As1 Rb2 S3 (C2/m); HSE06; computed band gap 2.95 eV
Co2InGe (Fm-3m), (210) surface; r²SCAN; surface formation energy 0.80 J/m2
Ge1 O6 Si2 (C2/c); AFQMC on cohesion (against r2SCAN); cohesive energy correction ΔE_coh from AFQMC 0.00 eV per atom
N4 Sm2 W1 (Fddd); G0W0 from r2SCAN (remark: 4f levels left out); computed difference between the direct and fundamental G0W0 band gaps without excitonic effects 0.06 eV
Ba1 Li2 Te2 (I4/mmm); derived from r2SCAN and from AFQMC on cohesion (with the RPA's size correction); E_coh/V (AFQMC) 0.1225 eV/Å³
Cd1 S1 Se4 Zn4 (Imm2); r2SCAN+rVV10; bulk modulus B 67 GPa
h-YMnO3 (P63cm); r²SCAN (remark: the magnetic order is undecided); total magnetic moment per atom 0.27 μ_B/atom [measured: YMnO3 (hexagonal, P63cm): saturation moment per atom 0.04 μB (in a saturating field, average per Mn over oxygen-deficient strained film on Al2O3 with coexisting ferromagnetic and antiferromagnetic regions, SQUID magnetometry)]
β-Y2Si2O7 (C2/m), (20-1) surface; r²SCAN; surface formation energy 1.24 J/m2
Dy1 Ga4 V2 (I4/mmm); r²SCAN; cell volume per atom 16.5 Å³/atom
chalcopyrite MgSiAs2 (1 0 3) surface; r²SCAN; surface formation energy 0.86 J/m2
C1 Ti1 Zr1 (0 1 1) surface (Pmmn); r²SCAN; E_vac − EF 3.54 eV
In2SbP (I-42d); HSE06; computed Eg (direct) 0.70 eV; crystal density 5.30 g/cm^3; E_hull (compound itself excluded from the hull) 27 meV per atom
Ca2 Pb1 (Pnma); r²SCAN; ΔHf -0.72 eV per atom [measured: formation enthalpy -209.2 kJ/mol, or -0.7227 eV/atom (orthorhombic, 298 K)]
Cu1 F1 Na1 O4 S1 (C2/c); r2SCAN+U; crystal density 3.61 g/cm^3; E_hull (compound itself excluded from the hull) -10 meV per atom
Cs1 Se4 (Pbcm); HSE06; computed Eg (direct) 1.67 eV; computed Eg (with SOC) 1.62 eV
perovskite BaSnO3; AFQMC on the volume (with the RPA's size correction); B0 (AFQMC) 162.7 GPa; AFQMC atomic volume 13.91 Å³/atom; relative change in cell volume on going from DFT to auxiliary-field QMC -0.4 % [measured: bulk modulus 146 GPa (cubic, ceramic), volume 13.87 Å³/atom (diffraction)]